Calculated properties

[AM05] WMoTe4, atomically thin sheet: ionization energy = 4.76 eV
[DFT (PBEsol)] BiS2 [C2/m]: shortest distance between two atoms = 2.064 Å
[MACE-MPA-0 (machine-learned potential)] Ca3CO [Pm-3m]: shear modulus (Hill average) = 34.11 GPa, Young's modulus (Hill average) = 81.54 GPa, elastic constant C11 = 101.9 GPa, elastic constant C12 = 15.93 GPa, elastic constant C44 = 29.22 GPa, Poisson's ratio (Hill average) = 0.195
[DFT (PBE)] Sn2TiGeSe8 [P-4], In-on-Sn substitution (InSn), site fraction 1/4: lattice constant a = 6.052 Å, lattice constant c = 10.33 Å, mean distance from the doped site to its 4 nearest neighbours = 2.632 Å, change in volume per atom = -1.855 %
[r2SCAN meta-GGA] Si3C (11-20) [R3m], 9.9-Å-thick slab: work function = 4.90 eV
[RPBE+D3] Ga3PAs2 (010) [Imm2], 5.9-Å-thick slab: ionization energy = 5.07 eV
[AM05] cubic Mo4GaS8 (remark: doubtful: it includes the strain energy of another functional's geometry): energy of formation = -0.86 eV/atom
[DFT-LDA] hexagonal ZnS (10-10), 9.7-Å-thick slab: ionization energy = 6.07 eV; vs experiment: ZnS (phase not stated): ionisation energy = 7.5 eV
[PBE0@PBE] baddeleyite (ZrO2), (100)-oriented surface, 5.1-Å-thick slab: ionization energy = 8.90 eV
[DFT (PBE)] HfZrTi2S8 [P1]: calculated band gap = 0.56 eV
[HSE06@PBE] SiGe (100) [Ama2], slab thickness 9.8 Å, H-passivated: calculated band gap = 1.60 eV; vs experiment: Si0.5Ge0.5 (alloy, amorphous): optical gap = 1.45 eV (film, hydrogenated a-Si,Ge:H, about 50 at.% Ge, glow discharge, Tauc plot)
[DFT (PBEsol)] TaV4 (110) [C2/m], 4.1-Å-thick slab (remark: doubtful: it includes the strain energy of another functional's geometry): surface energy = 2.81 J/m2
[PBE+D3(BJ)] TaTe2 [P6_3/mmc], atomically thin sheet, 1L nanosheet: mean distance to the nearest neighbour = 2.794 Å, height between the outermost atoms = 3.703 Å, lattice constant a = 3.625 Å
[r2SCAN+rVV10] MoSSe [P3m1], sheet, 1 layer: calculated band gap = 1.67 eV; vs experiment: MoSSe (P3m1): band gap = 1.96 eV (film, 1 layer, 13 K, scanning tunnelling spectroscopy)
[r2SCAN meta-GGA] Zr2TiN3 [P-3m1], neutral Zr vacancy (VZr), 24-atom simulation cell, with respect to the elemental phases (remark: doubtful: it includes the strain energy of another functional's geometry): defect formation energy = 2.67 eV
[r2SCAN+rVV10] Pb2ZrTiO6 [P4mm], N substituting for O (next to 1 Zr), 1 in 18 (remark: doubtful: it includes the strain energy of another functional's geometry): substitution energy = 5.46 eV